{"compound": "YScGaN3", "space_group": "P3m1, #156", "system": "-0.75% isotropic strain within the (0001) plane", "method": "GGA-PBEsol", "strain normal to the (0001) plane [%]": 0.392}
{"compound": "diamond-cubic Ge", "space_group": "Fd-3m, #227", "expt.": "Poisson's ratio = 0.28, Knoop hardness = 780 kgf/mm², or 7.65 GPa (diamond, 300 K), longitudinal speed of sound = 5400 m/s, or 5.4 km/s, transverse speed of sound = 3.1 km/s (293 K), Debye temperature = 374 K (pure)", "method": "GGA-PBEsol", "Poisson's ratio (Hill average)": 0.213, "Vickers hardness (empirical estimate) [GPa]": 7.259, "longitudinal speed of sound in a polycrystal [km/s]": 4.995, "transverse speed of sound in a polycrystal [km/s]": 3.015, "elastic Debye temperature [K]": 349.9}
{"compound": "B2AsSb", "space_group": "R3m, #160", "system": "uniaxially strained by -1.5% along [0001]", "method": "PET-OMat-S+D3(BJ) (machine-learned potential)", "volume [Å³/atom]": 15.6}
{"compound": "MgO", "space_group": "Fm-3m, #225", "system": "at a pressure of 3 GPa", "expt.": "MgO (periclase, Fm-3m) at ambient pressure: a = 4.2 Å (fully sintered), density = 3.6 g/cm³ (specific gravity)", "method": "GGA-PBEsol", "lattice constant a [Å]": 4.191, "density [g/cm³]": 3.637, "mean distance to the nearest neighbour [Å]": 2.095, "shortest distance from O to its first shell of neighbours [Å]": 2.095, "longest distance from O to its first shell of neighbours [Å]": 2.095, "change in volume [%]": -1.819}
{"compound": "AlCu", "space_group": "Pmmn, #59", "system": "at the lattice parameters of PtCu", "method": "GGA-PBEsol", "electron-phonon coupling constant λ": 0.243, "electrons' mean free path at 300 K [nm]": 19.73}
{"compound": "Cs2HgO2", "space_group": "I4/mmm, #139", "expt.": "volume = 27.46 Å³/atom (diffraction)", "method": "PET-OMat-S (machine-learned potential)", "volume [Å³/atom]": 30.3}
{"compound": "Ca3MgO4", "space_group": "Pm-3m, #221", "method": "GGA-PBEsol", "volume [Å³/atom]": 12.7}
{"compound": "graphite (C)", "space_group": "P63/mmc", "system": "+2.4% biaxial strain in the (0001) plane", "expt.": "unstrained C (graphite (hexagonal), P63/mmc): C12 = 180 GPa (single crystal); unstrained C (graphite, P63/mmc): shear modulus = 9.7 GPa (polycrystal, 298 K, isotropic graphite, extrapolated to zero porosity), Young's modulus = 1000 GPa (single crystal, whisker, tensile modulus along whisker axis), C11 = 1060 GPa (single crystal, 293 K), C13 = 15 GPa (single crystal, 293 K), C33 = 36.5 GPa (velocity of sound)", "method": "rev-vdW-DF2", "shear modulus (Hill average) [GPa]": 118.4, "Young's modulus (Hill average) [GPa]": 271.1, "elastic constant C11 [GPa]": 895.0, "elastic constant C12 [GPa]": 108.3, "elastic constant C13 [GPa]": -16.84, "elastic constant C33 [GPa]": 39.85}
{"compound": "rock-salt CaTe", "space_group": "Fm-3m, #225", "system": "-3% isotropic strain within the (111) plane", "expt.": "unstrained CaTe (Fm-3m): optical gap = 4.1 eV", "method": "GGA-PBEsol", "theoretical band gap [eV]": 1.05}
{"compound": "B1 CaS", "system": "at a pressure of 1 GPa", "method": "r²SCAN", "mean electron effective mass [m_e]": 0.43}
{"compound": "rock-salt PbS", "system": "at a pressure of 1 GPa", "expt.": "PbS (NaCl type, Fm-3m) at ambient pressure: longitudinal speed of sound = 3.46 km/s, transverse speed of sound = 1910 m/s; PbS (rock salt, Fm-3m) at ambient pressure: Debye temperature = 229 K (300 K)", "method": "DFT-LDA", "longitudinal speed of sound in a polycrystal [km/s]": 3.805, "transverse speed of sound in a polycrystal [km/s]": 2.100, "elastic Debye temperature [K]": 239.9}
{"compound": "L10 AuCu", "space_group": "P4/mmm, #123", "system": "+1% isotropic strain within the (001) plane", "method": "RPBE", "density of states within about 0.2 eV of the Fermi level [states/eV per atom]": 0.264, "mean Fermi velocity [10⁵ m/s]": 13.59}